First-principles data

[r2SCAN+D3(BJ)-ATM] YBS3 (C2/m), +1.5% biaxial strain in the (001) plane: volume per atom = 18.2 Å3/atom
[r²SCAN] Ga5AlP6 (P3m1): volume per atom = 20.3 Å3/atom
[HSE] In2O3 (C2/m): theoretical band gap = 2.05 eV; vs measured: In2O3 (cubic bixbyite, Ia-3): band gap = 2.7 eV (single crystal, photoemission)
[PBE0] c-zirconium oxide: theoretical direct gap E_g,dir = 6.118 eV; vs measured: ZrO2 (monoclinic, P21/c): smallest direct gap = 5.3 eV (electron energy loss spectroscopy)
[rVV10] monoclinic AsSeF (No. 11): formation energy = -0.98 eV atom⁻¹
[r²SCAN] orthorhombic SrGeO2 (No. 59): theoretical band gap = 2.21 eV
[LDA] orthorhombic Ba4SeSH4 (No. 65): formation energy = -1.19 eV atom⁻¹
[GGA-PBEsol] rhombohedral Cd3Hg2S5 (No. 160), -3% uniaxial deformation along [0001]: lowest zone-center optical phonon frequency (negative if imaginary) = 20.19 cm-1